At the GGA-PBEsol level, rhombohedral LiNbS3 (space group R-3c, no. 167) shows a cell volume per atom of 19 A^3/atom.
At the GGA-PBE level, antifluorite Rb2Te (space group Fm-3m) shows a cell volume per atom of 53 A^3/atom.
At the PET-OMat-S (machine-learned potential) level, monoclinic Ag5CuSn2 (space group Pm, no. 6) (+2% uniaxial strain along [010]) shows a cell volume per atom of 19 A^3/atom.
When Pt3Ga (P4/mbm) is measured, the volume is 14.76 Å³/atom (diffraction). At the MACE-MPA-0 (machine-learned potential) level, L12 Pt3Ga shows a cell volume per atom of 15 A^3/atom.
At the GGA-PBE level, Fe3CoNi2 (space group C2/m) shows a cell volume per atom of 11 A^3/atom.
At the SevenNet-0 (machine-learned potential) level, RuCoNi2Si8 (space group Cm) (+2% uniaxial strain along [100]) shows a cell volume per atom of 14 A^3/atom.
At the r2SCAN meta-GGA level, cubic TiNbCo4 (space group F-43m, no. 216) (remark: doubtful) shows a cell volume per atom of 13 A^3/atom.
According to GGA-PBEsol, Tl3AsSe2S (space group Cm) (at 4 GPa) has a cell volume per atom of 24 A^3/atom.
Measurements on GaAs (F-43m) find a volume of 22.59 Å³/atom (diffraction). According to GGA-PBEsol, 2H-gallium monoarsenide has a cell volume per atom of 23 A^3/atom.
At the GGA-PBEsol level, tetragonal HfTa2Nb2N5 (space group I4/mmm, no. 139) shows a cell volume per atom of 11 A^3/atom.
According to r2SCAN meta-GGA, MoSn2 (space group I4/mmm) has a cell volume per atom of 19 A^3/atom.
According to GGA-PBE, rhombohedral K4ZnPAs (space group R3m, no. 160) has a cell volume per atom of 36 A^3/atom.
According to r2SCAN+D3(BJ)-ATM, β-InSe (space group P63/mmc) (-1.5% biaxial strain in the (0001) plane) has a cell volume per atom of 29 A^3/atom.
At the GGA-PBEsol level, tetragonal Mg3Na2P2S (space group P4/mmm, no. 123) shows a cell volume per atom of 19 A^3/atom.
At the PET-OMat-S (machine-learned potential) level, rhombohedral CdZnS2 (space group R3m, no. 160) (-1.6% uniaxial strain along [0001]) shows a cell volume per atom of 23 A^3/atom.
According to GGA-PBE, hexagonal TaSiC2 (space group P63mc, no. 186) has a cell volume per atom of 12 A^3/atom.
At the PBE+D3(BJ) level, O1-nickel(IV) oxide (space group P-3m1, no. 164) shows a cell volume per atom of 10 A^3/atom.
According to rev-vdW-DF2, monoclinic Hf4Si3Ge (space group P2/m, no. 10) (remark: doubtful) has a cell volume per atom of 18 A^3/atom.
According to GGA-PBEsol, tetragonal Mn3Co3Sn2 (space group P4mm, no. 99) (remark: not the ground state) has a cell volume per atom of 13 A^3/atom.
At the GGA-PBEsol level, Co2PF (space group R-3m) (at 2 GPa) shows a cell volume per atom of 10 A^3/atom.
According to PET-MAD-S 1.6+D3(BJ) (machine-learned potential), trigonal ZrSnS2Se2 (space group P3m1, no. 156) has a cell volume per atom of 24 A^3/atom.
At the GGA-PBE level, Zn2InPO2 (space group I4/mmm) shows a cell volume per atom of 15 A^3/atom.
According to r2SCAN meta-GGA, monoclinic La2LuAlO6 (space group C2/m, no. 12) has a cell volume per atom of 13 A^3/atom.
At the GGA-PBEsol level, rhombohedral HgZnSe2 (space group R3m, no. 160) (-1% biaxial strain in the (0001) plane) shows a cell volume per atom of 25 A^3/atom.
Experimentally, unstrained Cu3AsS4 (Pmn21) has a volume of 18.46 Å³/atom (diffraction). According to r2SCAN meta-GGA, enargite Cu3AsS4 (+0.8% biaxial strain in the (001) plane) has a cell volume per atom of 18 A^3/atom.
According to DFT-LDA, monoclinic AlB3N3P (space group Cm, no. 8) (-0.5% uniaxial strain along [001]) has a cell volume per atom of 8 A^3/atom.
According to PBE+D3(BJ), TaW2MoSe8 (space group P3m1) has a cell volume per atom of 20 A^3/atom.
At the rev-vdW-DF2 level, tetragonal GeSnSTe (space group P4/mmm, no. 123) (at 2 GPa) shows a cell volume per atom of 25 A^3/atom.
At the GGA-PBE level, tetragonal Sr2HfTiO6 (space group P4/mcc, no. 124) shows a cell volume per atom of 13 A^3/atom.
At the PET-OMat-S (machine-learned potential) level, ZrHfN2 (space group P-6m2) shows a cell volume per atom of 12 A^3/atom.
Experiment gives Te (P3121) a volume of 33.94 Å³/atom (diffraction). At the MACE-MPA-0 (machine-learned potential) level, cubic Te (tellurium) (space group Pm-3m, no. 221) shows a cell volume per atom of 33 A^3/atom.
According to MACE-MPA-0 (machine-learned potential), tetragonal HfZrTi2O8 (space group I-4, no. 82) (-1.2% biaxial strain in the (001) plane) has a cell volume per atom of 11 A^3/atom.